DFT results

In6AlSb3As4 (space group R3m); hybrid DFT (HSE06) (remark: doubtful: it includes the strain energy of another functional's geometry); energy of formation -0.06 eV per atom
Sr2CaMgCl8 (space group Cmmm), biaxially strained by +2% in the (100) plane; DFT (r2SCAN); volume 29.9 Å³ per atom
Au2AgZn (space group P4/mmm); GAM; volume 17.9 Å³ per atom
PbCdZnSe3 (space group P3m1); AM05; mean electron mass 0.58 electron masses
Cu2HfZr2S8 (space group C2/m); DFT (r2SCAN); energy of formation -1.25 eV per atom
PdSe (space group R-3m); vdW-DF2; volume 22.8 Å³ per atom [experiment: PdSe (P42/mbc): volume 19.50 Å³/atom (153 K, diffraction)]
Li2BaCrO4 (space group I-42m), constrained to the Li2SrCrO4 lattice; AM05+U; net moment 0.25 μB per atom
Mo3Se2S2Te2 (space group Cm), pressurized to 4.5 GPa; r²SCAN+rVV10; hole mass (harmonic mean over directions) 0.809 m_e
Hf2SnS5Te (space group P3m1), biaxially strained by +4.5% in the (0001) plane; r²SCAN+D3(BJ); volume 25.3 Å³ per atom
CS14 (space group R-3m); HSE06+D3; mean electron mass 0.67 electron masses
MnSn6 (space group Cmcm), at 4 GPa; DFT (r2SCAN); net moment 0.50 μB per atom
HgZnSSe (space group P6_3mc); DFT (PBEsol); energy of formation -0.43 eV per atom